Within G0W0 and the Wannier-Mott model, for the lowest exciton, which may be dark or indirect, wurtzite AgI (based on the r²SCAN-rVV10 crystal structure) (remark: with the binding by the Wannier–Mott model) is found to have a calculated E$_{g}$ (optical) of 3.05 eV. In experiments on it, the band gap is 2.8 eV.

Pb$_{2}$V$_{2}$O$_{5}$(SeO$_{3}$)$_{2}$ (space group P-1) (using the r²SCAN-relaxed structure) was studied in G0W0 and the Bethe-Salpeter equation, for the lowest exciton, which may be dark or indirect, where its calculated E$_{g}$ (optical) equals 3.12 eV. Experiment gives Pb2V2O5(SeO3)2 (triclinic) a band gap of 2.39 eV.

Within G0W0 and the Bethe-Salpeter equation, for the lowest exciton, which may be dark or indirect, Cs2AgInCl6 double perovskite (space group Fm-3m) (geometry: r2SCAN-rVV10) is found to have a calculated E$_{g}$ (optical) of 3.05 eV.

Within G0W0 and the Wannier-Mott model, for the lowest exciton, which may be dark or indirect, bytízite (Cu$_{3}$SbSe$_{3}$) (using the r²SCAN-relaxed structure) (remark: estimated for the indirect exciton, with the direct one at 1.40 eV, and with the binding by the Wannier–Mott model) is found to have a calculated E$_{g}$ (optical) of 1.26 eV. In experiments on it, the band gap is 0.95 eV (powder, 295 K, optical absorption edge).

Within G0W0 and the Bethe-Salpeter equation, for the lowest exciton, which may be dark or indirect, Ruddlesden–Popper Sr3Ti2O7 (space group I4/mmm) (on the r2SCAN structure) (remark: estimated for the indirect exciton, with the direct one at 3.65 eV) is found to have a calculated E$_{g}$ (optical) of 3.32 eV. When it is measured, the band gap is 3.44 eV (powder, 295 K, diffuse reflectance).

DyVO4 (space group I41/amd) (on the r2SCAN structure) was studied in G0W0 and the Bethe-Salpeter equation, for the lowest exciton, which may be dark or indirect (remark: 4f levels left out), where its calculated E$_{g}$ (optical) equals 3.93 eV. Measurements on it find a band gap of 3.72 eV (powder, diffuse reflectance).

Within G0W0 and the Wannier-Mott model, for the lowest exciton, which may be dark or indirect, rock-salt LuN (using the r²SCAN-relaxed structure) (remark: estimated for the indirect exciton, with the direct one at 1.57 eV, and with the binding by the Wannier–Mott model) is found to have a calculated E$_{g}$ (optical) of 0.87 eV. In the lab, it shows a band gap of 1.55 eV (rock-salt).

wakefieldite (YVO$_{4}$) (using the r²SCAN-relaxed structure) was studied in r²SCAN with independent particles and G0W0's gap, where absorption reaches 1 per μm, where its calculated E$_{g}$ (optical) equals 5.33 eV. When it is measured, the band gap is 3.8 eV (zircon, single crystal, optical absorption and reflectance).

SrCrO4 (space group P21/c) (on the r2SCAN structure) was studied in G0W0 and the Bethe-Salpeter equation, for the lowest exciton, which may be dark or indirect, where its calculated E$_{g}$ (optical) equals 2.57 eV. Experimentally, SrCrO4 (P21/c) has a band gap of 2.45 eV (monazite-type, optical absorption).

Within G0W0 and the Bethe-Salpeter equation, for the lowest exciton, which may be dark or indirect, Ba$_{2}$V$_{2}$Te$_{2}$O$_{11}$ (space group P2$_{1}$/m) (using the r²SCAN-relaxed structure) is found to have a calculated E$_{g}$ (optical) of 3.50 eV.

Within G0W0 and the Bethe-Salpeter equation, for the lowest exciton, which may be dark or indirect, pyrochlore Y$_{2}$Ti$_{2}$O$_{7}$ (space group Fd-3m) (using the r²SCAN-relaxed structure) is found to have a calculated E$_{g}$ (optical) of 4.18 eV.

Within G0W0 and the Bethe-Salpeter equation, for the lowest exciton, which may be dark or indirect, BaCrO4 (space group Pnma) (on the r2SCAN structure) is found to have a calculated E$_{g}$ (optical) of 2.76 eV. Measurements on it find a band gap of 2.6 eV.